Calculated properties

At the TM level, Pd2Tl3 (space group P-3m1) ((10-10) plane strained biaxially by -1.6%) shows a V/N of 21.3 A^3/atom.
At the PBEsol level, ordered Mg0.75Zn0.25O (space group P-43m) (under 4 GPa) shows a V/N of 11.5 A^3/atom.
According to GFN1-xTB (tight binding), B3 beryllium selenide ((111) plane strained biaxially by +2.4%) has a V/N of 17.7 A^3/atom.
At the SevenNet-l3i5+D3(BJ) (machine-learned potential) level, PbTa2O6 (lead metatantalate) (space group P4/mmm) (+0.75% uniaxial deformation along [001]) shows a V/N of 14.1 A^3/atom.
At the MACE-MPA-0 (machine-learned potential) level, CaCoAlSi2 (space group I-4m2) shows a V/N of 16.3 A^3/atom.
At the Tersoff (force field) level, GeSi2 (space group I-4m2) (+2.4% uniaxial strain along [001]) shows a V/N of 21.0 A^3/atom.
Measurements on SiC (R3m) at ambient pressure find a volume of 10.33 Å³/atom (diffraction). At the LDA level, 4H-silicon carbide (space group P6_3mc) (under 2.5 GPa) shows a V/N of 10.0 A^3/atom.
At the vdW-DF-cx level, AgBr3 (space group R-3m) (remark: doubtful: it relaxed to a cell whose proportions differ from the given one's by over 8%) shows a V/N of 29.5 A^3/atom.
According to r2SCAN, Ra3Sr3S2O4 (space group P-1) has a V/N of 24.5 A^3/atom.
At the r2SCAN level, AgCuHgSnS4 (space group I-4) shows a V/N of 22.9 A^3/atom.
At the r2SCAN level, CuGa2Te4 (space group P-42m) shows a V/N of 29.5 A^3/atom.
According to PBEsol, ordered SrBr1.5Cl0.5 (space group P-4m2) has a V/N of 31.4 A^3/atom.
At the HSE06 level, TaNbP2 (space group Pmm2) (+1.5% biaxial strain in the (010) plane) shows a V/N of 15.9 A^3/atom.
According to LDA, Pb4MgS3Se2 (space group I4mm) has a V/N of 24.4 A^3/atom.
At the r²SCAN+rVV10 level, Sc2CuAuC (space group P4/mmm) (under 4 GPa) shows a V/N of 15.1 A^3/atom.
At the BEEF-vdW level, In4AuAs5 (space group Imm2) shows a V/N of 29.5 A^3/atom.
At the vdW-DF level, Sc3Ti3Ru2Al4 (space group I4/mmm) shows a V/N of 17.5 A^3/atom.
According to rVV10, SbTeBr (space group P2_1/m) has a V/N of 34.8 A^3/atom.
At the r2SCAN level, SrIrCoSi2 (space group I-4m2) shows a V/N of 17.2 A^3/atom.
According to LDA, Hg3ZnS4 (space group I-42m) has a V/N of 23.1 A^3/atom.
According to HSE06, Mg2Y3Al (space group P-3m1) has a V/N of 25.9 A^3/atom.
At the PBEsol level, La2PtSe (space group R-3m) shows a V/N of 27.4 A^3/atom.
According to PET-MAD-S 1.6 (machine-learned potential), V5Zn (space group Cmmm) has a V/N of 13.3 A^3/atom.
According to PBEsol, BeHgS2 (space group Cm) ((001) plane strained biaxially by +0.75%) has a V/N of 19.0 A^3/atom.